crystal, space group, case, functional, remark, result, lab value
Cd3MgZn2O6, P31m, +0.5% uniaxial strain along [11-20], PBEsol, -, lowest ω_opt(Γ) (< 0 if imaginary) 68.95 cm^-1, -
monoclinic Hf2ZrSiO8, Cm, -, PBE, -, cell volume per atom 13.0 Å^3/atom, -
δ′-NbN, P6_3/mmc, +3% uniaxial strain along [0001], rVV10, -, N(E) within ~0.2 eV of E_F 0.200 states/eV per atom; mean Fermi speed 3.568 10⁵ m/s; energy relative to the unstrained structure 15.95 meV/atom; uniaxial tensile stress (negative in compression) 15.66 GPa, -
fcc Pd, -, -, TPSS, -, cell volume per atom 14.9 Å^3/atom, volume 14.75 Å³/atom (diffraction)
hexagonal Ga2NI, P-6m2, -, r²SCAN+rVV10, -, cell volume per atom 21.4 Å^3/atom, -
monoclinic ordered Hf0.5Zr0.5TaO4, Pm, -, r2SCAN, -, cell parameter a 5.394 angstrom; unit cell dimension b 3.300 angstrom; c-axis lattice parameter 7.799 angstrom; density 9.511 g/cm^3; mean nearest-neighbor separation 2.068 angstrom; conventional-cell β 107.2 deg, -
hexagonal Zr3C, P6_322, -, LDA, -, N(E) within ~0.2 eV of E_F 0.965 states/eV per atom, -
HfSnSSe3, P3m1, -, LDA, without LO-TO splitting, highest Γ-point phonon frequency 329 cm^-1, -
tetragonal PbCaTi2O6, P4/mmm, -, LDA, -, bulk modulus B 205 GPa, -
CdZn2O3, Imm2, -0.75% biaxial strain in the (001) plane, PBE, -, theoretical minimum vertical band gap 0.164 eV, -
cubic TiN, Fm-3m, on the lattice of HfN, PBE, -, N(E) within ~0.2 eV of E_F 0.574 states/eV per atom; mean Fermi speed 5.546 10⁵ m/s; Voigt–Reuss–Hill shear modulus 95.57 GPa; Young's modulus E in the Hill approximation 220.6 GPa; second-order elastic constant C11 187.8 GPa; second-order elastic constant C12 65.46 GPa, "unstrained TiN (cubic, Fm-3m): shear modulus 192 GPa, Young's modulus 370 GPa"
monoclinic FeCl2, C2/m, +1% uniaxial strain along [010], rev-vdW-DF2, not the ground state, cell parameter a 6.198 angstrom; unit cell dimension b 3.477 angstrom; c-axis lattice parameter 6.114 angstrom; density 3.393 g/cm^3; mean nearest-neighbor separation 2.455 angstrom; shortest Cl nearest-neighbour distance 2.455 angstrom, "unstrained FeCl2 (hexagonal, R-3m): density 3.16 g/cm³ (298 K)"
orthorhombic ordered Ge0.3Si0.7, Imm2, -1.5% biaxial strain in the (001) plane, HSE06@PBE, -, theoretical band gap E_g 0.83 eV, "Ge0.3Si0.7 (alloy, amorphous): optical gap 1.5 eV (film, hydrogenated (a-Si1-xGex:H))"
trigonal H2CoO2, P-3m1, -, rev-vdW-DF2, -, total magnetic moment per atom 0.60 μB per atom, -
rhombohedral BiAlO3, -, "+2.4% uniaxial strain along [0001], other dimensions held", vdW-DF2, -, electron band mass 0.42 m₀, -
tetragonal La2O2Te, I4/mmm, "+2% biaxial strain in the (001) plane, other dimensions held", TPSS, -, theoretical minimum vertical band gap 2.272 eV, -